Q: What does DFT-r2SCAN give for ordered Mg0.5Zn0.5Se (No. 115) (ε_biax = +0.75% in the (001) plane)?
A: The volume is 24.6 Å³ per atom.

Q: What does PET-OMAD-S (machine-learned potential) give for ScAl3N4 (Amm2)?
A: The volume is 11.4 Å³ per atom.

Q: What does DFT-HSE06 give for W2Ru3Ag3 (No. 38)?
A: The volume is 15.4 Å³ per atom.

Q: What does DFT-PBEsol give for SnGe8Pb3 (No. 25) (at 0.5 GPa)?
A: The volume is 27.7 Å³ per atom.

Q: What does DFT-r2SCAN give for Mn2IrB2 (No. 65)?
A: The volume is 10.1 Å³ per atom.

Q: What does PET-MAD-S 1.6 (machine-learned potential) give for Zr3Cd (Pm-3m)?
A: The volume is 22.1 Å³ per atom.

Task: estimate the DFT-r2SCAN result for Ba2LaZrO6 (No. 12) (-2.4% strain applied along the [010] axis).
Answer: volume 16.7 Å³ per atom

Task: estimate the DFT-PBEsol result for Ta2WTi (No. 225).
Answer: volume 16.7 Å³ per atom

Task: estimate the DFT-r2SCAN result for ScAgS2 (No. 5).
Answer: volume 19.8 Å³ per atom

Q: What does DFT-PBEsol give for CdIr2Sn2 (No. 164)?
A: The volume is 19.1 Å³ per atom.

Task: estimate the DFT-r2SCAN result for Pt3Mg2Cu (No. 164).
Answer: volume 15.1 Å³ per atom

Task: estimate the PBEsol0 result for BeSe (P42/mnm) (-2% uniaxial strain along [001]).
Answer: volume 17.4 Å³ per atom

Task: estimate the BLYP result for V2CGe (R3m).
Answer: volume 12.4 Å³ per atom

Q: What does DFT (LDA) give for HfRuIrAl (No. 216)?
A: The volume is 14.7 Å³ per atom.

Q: What does optB88-vdW give for ordered Al0.6Ga0.4P0.2As0.8 (No. 44) (at 1 GPa)?
A: The volume is 22.6 Å³ per atom.

Task: estimate the DFT-r2SCAN result for NbZnIn2 (No. 123).
Answer: volume 18.8 Å³ per atom

Q: What does DFT-PBEsol give for In2NSb (No. 26)?
A: The volume is 23.5 Å³ per atom.

Task: estimate the optB86b-vdW result for NaLiZnTe2 (No. 156).
Answer: volume 26.1 Å³ per atom

Q: What does DFT-r2SCAN give for ordered In0.8Ga0.2P0.6As0.4 (No. 160)?
A: The volume is 25.7 Å³ per atom.

Task: estimate the DFT-HSE06 result for ordered In0.4Ga0.6As0.8P0.2 (No. 8).
Answer: volume 24.5 Å³ per atom

Task: estimate the PET-OMat-S (machine-learned potential) result for BaSrPdMg (No. 160).
Answer: volume 38.8 Å³ per atom

Task: estimate the DFT-r2SCAN result for Al3As2P (Imm2).
Answer: volume 22.0 Å³ per atom

When NaAlSe2 (C2/c) is measured, the volume is 24.88 Å³/atom (diffraction).
Task: estimate the DFT-PBEsol result for NaAlSe2 (No. 166).
Answer: volume 20.8 Å³ per atom

In the lab, unstrained HgSe (F-43m) shows a volume of 28.07 Å³/atom (diffraction).
Q: What does DFT-PBEsol give for tiemannite (mercury selenide) (ε_biax = -2% in the (111) plane)?
A: The volume is 28.3 Å³ per atom.

Q: What does DFT-r2SCAN give for TiAu3 (No. 123)?
A: The volume is 17.2 Å³ per atom.

Q: What does DFT (LDA) give for Cd4Zn2S3Se3 (No. 156)?
A: The volume is 24.0 Å³ per atom.

Q: What does DFT-r2SCAN give for AlB3N3As (No. 8)?
A: The volume is 10.5 Å³ per atom.

In experiments on TiO2 (P21/c), the volume is 8.68 Å³/atom (diffraction).
Task: estimate the DFT (LDA) result for baddeleyite-type titanium dioxide.
Answer: volume 9.3 Å³ per atom

Q: What does DFT-PBEsol give for LiAg2NbSe2S2 (No. 3)?
A: The volume is 27.3 Å³ per atom.

Task: estimate the r2SCAN+SOC result for Ti3MoIr2 (No. 65) (ε_biax = +1% in the (001) plane).
Answer: volume 15.1 Å³ per atom

Task: estimate the DFT-HSE06 result for In3Al4P4As3 (R3m) (at 1 GPa).
Answer: volume 23.4 Å³ per atom

Q: What does TPSS give for MgTiZn2 (No. 225)?
A: The volume is 15.6 Å³ per atom.